Q: What does PBEsol give for ordered Ga₀.₆₂₅Al₀.₃₇₅Bi (space group R3m, no. 160)?
A: The volume is 31.8 Å³ per atom.

Task: estimate the MACE-MPA-0 (machine-learned potential) result for lutetium niobium oxide (Lu₃NbO₇) (space group Cmcm, no. 63).
Answer: formation energy -3.48 eV per atom

Task: estimate the PBEsol result for the V-Fe compound V₃Fe₂ (space group P4/mmm, no. 123) (remark: doubtful).
Answer: spin polarisation near the Fermi level 43.87 %

Q: What does r2SCAN give for strontium hafnium titanium oxide (Sr₂HfTiO₆) (space group Fm3̄m, no. 225) (under 10 GPa pressure) (remark: doubtful)?
A: The hole mass (harmonic mean over directions) is 1.163 m_e.

Task: estimate the PBEsol result for silver chromium tantalum sulfide (Ag₂Cr₃TaS₈) (space group R3̄m, no. 166) (moments aligned in the same direction).
Answer: volume 18.4 Å³ per atom

Q: What does PBEsol give for Y2Ni3MnGe4 (space group P-4m2)?
A: The formation energy is -0.68 eV per atom.

Q: What does PBEsol give for ordered Cd₀.₅Zn₀.₅Se (space group P4/mmm, no. 123)?
A: The volume is 20.5 Å³ per atom.

Q: What does r²SCAN+rVV10 give for yttrium scandium indium arsenide (YSc₂InAs) (space group P4/mmm, no. 123)?
A: The volume is 26.6 Å³ per atom.

Q: What does vdW-DF-cx give for magnesium nickel oxide (MgNi₂O₃) (space group C2/m, no. 12) (remark: doubtful: it includes the strain energy of another functional's geometry)?
A: The formation energy is -1.45 eV per atom.

Task: estimate the PET-OMat-S (machine-learned potential) result for copper palladium antimonide (CuPd₆Sb₂) (space group P6̄2m, no. 189).
Answer: bulk modulus 130 GPa

Task: estimate the WC result for chromium gallium nitride (Cr₂GaN) (space group R3m, no. 160) (FM).
Answer: computed band gap 0.00 eV

Task: estimate the SCAN+rVV10 result for tungsten telluride (W₄Te₃) (space group R3̄m, no. 166) (remark: doubtful: it includes the strain energy of another functional's geometry).
Answer: formation energy 0.68 eV per atom

Q: What does LDA give for MoIr2Co (space group Amm2)?
A: The density of states within about 0.2 eV of the Fermi level is 0.836 states/eV per atom, the spin polarisation near the Fermi level is 2.88 % and the largest spin moment on one atom is 0.350 μB.

Task: estimate the r2SCAN result for calcium palladium gallium germanide (CaPdGa₂Ge) (space group I4mm, no. 107).
Answer: volume 19.1 Å³ per atom

Task: estimate the PET-OMat-S (machine-learned potential) result for FePd6Ir (space group P4/mmm).
Answer: volume 14.8 Å³ per atom

Q: What does MACE-MPA-0 (machine-learned potential) give for the Ag-Co-Al compound Ag₂CoAl₃ (space group P4/mmm, no. 123) (remark: without LO-TO splitting)?
A: The highest zone-center phonon frequency is 334 cm⁻¹.

Q: What does HSE06 give for chromium boride (Cr₂B₃) (space group Cmcm, no. 63)?
A: The volume is 7.6 Å³ per atom.
In the lab, it shows a volume of 8.10 Å³/atom (diffraction).

Task: estimate the r²SCAN+D3(BJ)+SOC result for O (space group P4₂/mnm, no. 136) (under 4 GPa pressure).
Answer: net magnetic moment 1.00 μB per atom

Task: estimate the r2SCAN result for SrPbLa₂CoTe₂O₁₂ (space group R3, no. 146).
Answer: volume 13.2 Å³ per atom

Q: What does HSE06 give for antipolar orthorhombic ZrO₂ (biaxially strained by -0.8% in the (001) plane)?
A: The computed smallest direct gap is 5.545 eV.
Measurements on unstrained ZrO2 (monoclinic, P21/c) find a smallest direct gap of 5.3 eV (electron energy loss spectroscopy).

Q: What does AK13 give for CsAlS2 (space group R-3m)?
A: The hole mass (harmonic mean over directions) is 0.980 m_e.

Q: What does MS1 give for In2Al2NP3 (space group Pmm2)?
A: The computed smallest direct gap is 0.572 eV.

Task: estimate the HSE06 result for the Al-Ag compound AlAg (space group Pmma, no. 51).
Answer: computed band gap 0.00 eV

Task: estimate the HSE06 result for the Ta-W-Co compound TaW₃Co₈ (space group P4̄m2, no. 115).
Answer: net magnetic moment 1.46 μB per atom

Task: estimate the r2SCAN result for ZrTiS6 (space group P-1) (remark: doubtful: it includes the strain energy of another functional's geometry).
Answer: formation energy -1.30 eV per atom

Q: What does PET-OMAD-S+D3(BJ) (machine-learned potential) give for ordered Bi₂Te₁.₅S₁.₅ (space group Cm, no. 8)?
A: The formation energy is -0.31 eV per atom.

Task: estimate the PBEsol result for strontium tin hydride (Sr₂SnH₈) (space group C2/m, no. 12).
Answer: formation energy -0.14 eV per atom

Q: What does PBEsol give for CoPt3 (space group P4/mmm)?
A: The bulk modulus is 270 GPa.

Q: What does r²SCAN50 give for magnesium mercury tin arsenide (MgHgSn₂As₄) (space group I4̄, no. 82)?
A: The computed band gap is 2.64 eV.

Q: What does BLYP give for Mg₄ZnSSe₄ (space group P1, no. 1)?
A: The mean electron effective mass is 0.20 electron masses.

Q: What does HSE06 give for calcium lanthanum lead oxide (CaLa₂PbO₆) (space group R3̄, no. 148) (same cell size and shape as CaLa₂GeO₆)?
A: The computed smallest direct gap is 5.922 eV.

Task: estimate the r2SCAN result for the Pt-Ag compound PtAg₃ (space group P6₃/mmc, no. 194) (relaxed from Cmcm).
Answer: formation energy 0.12 eV per atom